According to DFT-r2SCAN, CrF₂Sn₂Te₂ [#115] (+1.5% equibiaxial strain in (001)) (remark: not the ground state) has an average volume per atom of 23.6 Å3/atom.
According to DFT-r2SCAN, AgEu₂Pd₂ [#15] has an average volume per atom of 22.9 Å3/atom.
At the rev-vdW-DF2 level, AsBi₂Se₂ [#12] (under 4 GPa) shows an average volume per atom of 25.5 Å3/atom.
According to DFT-r2SCAN, Ruddlesden-Popper Ba₄S₁₀Zr₃ [#139] has an average volume per atom of 26.5 Å3/atom.
According to DFT-r2SCAN, Cu₃Zn₄ [#139] (+3% strain applied along the [110] axis) has an average volume per atom of 12.9 Å3/atom.
According to N12, CHf₂N [#12] (under 4.5 GPa) has an average volume per atom of 11.4 Å3/atom.
According to PET-OMat-S (machine-learned potential), Y4Ir3Au [P4/mmm] (at 1.5 GPa) has an average volume per atom of 20.7 Å3/atom.
According to DFT-r2SCAN, Nb8Pb [I4/mmm] has an average volume per atom of 18.8 Å3/atom.
At the DFT-r2SCAN level, GaAl4BSb6 [P3m1] shows an average volume per atom of 27.6 Å3/atom.
At the SevenNet-l3i5 (machine-learned potential) level, Ir2Te [P63/mmc] shows an average volume per atom of 19.1 Å3/atom.
According to r²SCAN+D3(BJ), ZrPdSi [Pnma] has an average volume per atom of 16.2 Å3/atom.
At the optPBE-vdW level, GeNiZr [#129] (under 5 GPa) shows an average volume per atom of 15.6 Å3/atom.
According to rVV10, C₁₂H₆Se₆ [#15] (remark: doubtful: two programs disagree under rVV10) has an average volume per atom of 15.3 Å3/atom. In experiments on C12H6Se6 (C2/c), the volume is 16.01 Å³/atom (295 K, diffraction).
At the DFT-r2SCAN level, Pb2CGe [R3m] shows an average volume per atom of 25.2 Å3/atom.
According to DFT (LDA), Pb5S2SeTe2 [I4mm] (at 2 GPa) has an average volume per atom of 28.1 Å3/atom.
At the DFT-PBEsol level, IrRu4Ni3 [P2/m] shows an average volume per atom of 12.5 Å3/atom.
At the DFT-HSE06 level, wurtzite-derived N₃PZn₂ (+1% equibiaxial strain in (001)) shows an average volume per atom of 10.6 Å3/atom.
According to rSCAN, CaHfNb₂O₈ [#119] has an average volume per atom of 13.6 Å3/atom.
At the DFT-PBEsol level, AsO₄Y [#141] shows an average volume per atom of 10.9 Å3/atom. Experimentally, it has a volume of 12.40 Å³/atom (diffraction).
At the MACE-MPA-0 (machine-learned potential) level, AlInMgO₆Sn [#146] shows an average volume per atom of 11.3 Å3/atom.
According to DFT-r2SCAN, GeLa₄Si₃ [#25] has an average volume per atom of 26.2 Å3/atom.
At the DFT-r2SCAN level, Cu₂LaO₄Y [#164] shows an average volume per atom of 16.7 Å3/atom.
At the DFT-r2SCAN level, AgF₆Rb₂Y [#225] shows an average volume per atom of 18.8 Å3/atom.
At the SevenNet-0 (machine-learned potential) level, Cu₂U [#63] shows an average volume per atom of 16.6 Å3/atom.